{"compound": "trigonal HgZn5S6", "space_group": "P3m1", "method": "PET-OMat-S (machine-learned potential)", "E_form [eV per atom]": -0.68}
{"compound": "Ga2PSb", "space_group": "P-4m2", "system": "-1.2% biaxial strain in the (001) plane", "method": "PBE", "a-axis length [angstrom]": 4.088, "lattice constant c [angstrom]": 5.935, "density ρ [g/cm³]": 4.891, "average nearest-neighbor distance ⟨dNN⟩ [angstrom]": 2.483, "minimum distance from Sb to its nearest neighbors [angstrom]": 2.622, "d_max from Sb to its first coordination shell [angstrom]": 2.622}
{"compound": "MnP-type iridium monosilicide", "system": "under 7.5 GPa pressure", "lab value": "IrSi (Pnma) at ambient pressure: melting point 1980 K", "method": "r²SCAN", "DOS near EF (about ±0.2 eV) [states/eV per atom]": 0.328, "m.p. [K]": 2131}
{"compound": "hcp copper", "system": "-1% isotropic strain within the (0001) plane", "lab value": "unstrained Cu (Fm-3m): volume 11.60 Å³/atom (diffraction)", "method": "PBE", "atomic volume [Å3/atom]": 11.7}
{"compound": "orthorhombic InGaN2", "space_group": "Pmn21", "system": "+2% isotropic strain within the (001) plane", "lab value": "In0.5Ga0.5N (alloy, wurtzite, P63mc): band gap 1.75 eV (film, 295 K, optical absorption)", "method": "PBE0@PBE", "calculated Eg^dir [eV]": 1.848}
{"compound": "tetragonal Mg2TeS", "space_group": "P-4m2", "method": "PBEsol", "remark": "doubtful: it includes the strain energy of another functional's geometry", "E_form [eV per atom]": -1.07}
{"compound": "cubic KLaTi2O6", "space_group": "Fm-3m", "method": "MACE-MPA-0 (machine-learned potential)", "vL (polycrystal) [km/s]": 7.971, "S-wave velocity of the polycrystalline material [km/s]": 4.560, "elastic Debye temperature θD [K]": 657.2}
{"compound": "TeSe3", "space_group": "P4/mmm", "method": "PET-OMAD-S (machine-learned potential)", "atomic volume [Å3/atom]": 24.0}
{"compound": "Sc3GaN4", "space_group": "C2/m", "method": "PBEsol", "elastic Debye temperature θD [K]": 767.5}
{"compound": "hexagonal AgCl (silver chloride)", "space_group": "P63mc", "lab value": "AgCl (Fm-3m): band gap 3.28 eV", "method": "TASK", "calculated bandgap energy [eV]": 2.83}
{"compound": "monoclinic Si2GeO6", "space_group": "C2", "system": "+2.4% isotropic strain within the (001) plane", "method": "r²SCAN", "remark": "doubtful", "hole conductivity effective mass (directional harmonic mean) [m₀]": 3.187}
{"compound": "cubic Bi (bismuth)", "space_group": "Im-3m", "method": "r2SCAN+D3(BJ)", "DOS near EF (about ±0.2 eV) [states/eV per atom]": 0.618}